DFT results

Within DFT-PBEsol, As2 B1 Ga2 N1 (space group P3m1) is found to have an electronic density of states near the Fermi level (within about 0.4 eV) of 0.124 states/eV per atom.
Within optB88-vdW, B2 Ni2 Pd1 Ru1 (space group Fmm2) (-2.4% biaxial strain in the (010) plane, other dimensions held) (remark: doubtful: the average over energy may be far from the value at the Fermi level itself, and can even change the other way) is found to have an electronic density of states near the Fermi level (within about 0.2 eV) of 0.446 states/eV per atom.
Within DFT-r2SCAN, UIr2Ge2 (space group I4/mmm) (+2% biaxial strain in the (001) plane) (remark: not the ground state; doubtful; without LO-TO splitting) is found to have a highest optical phonon frequency at Γ of 214 1/cm.
Within r²SCAN+D3(BJ), C6H4S4 (space group P21/c) (remark: without LO-TO splitting) is found to have a highest optical phonon frequency at Γ of 3225 1/cm.
Within DFT-PBEsol, TaNi2Al5 (space group I4/mmm) (remark: without LO-TO splitting) is found to have a highest optical phonon frequency at Γ of 371 1/cm.
Within GLLB-SC, CaSnO3 (space group R-3) (-4.5% biaxial strain in the (0001) plane) is found to have a calculated bandgap energy of 6.49 eV. In experiments on unstrained CaSnO3 (R-3), the band gap is 4.4 eV (powder, optical absorption).
Within r²SCAN+rVV10, Al5 Cu4 Ni1 (space group P4/mmm) is found to have a heat of formation of -0.29 eV atom⁻¹.
Within DFT-r2SCAN, HfGa2-type TiAl2 (+1% biaxial strain in the (001) plane) is found to have an electronic density of states near the Fermi level (within about 0.4 eV) of 0.418 states/eV per atom, an E(ε) − E(0) of 2.386 meV per atom and a mean in-plane stress (negative in compression) of 2.418 GPa.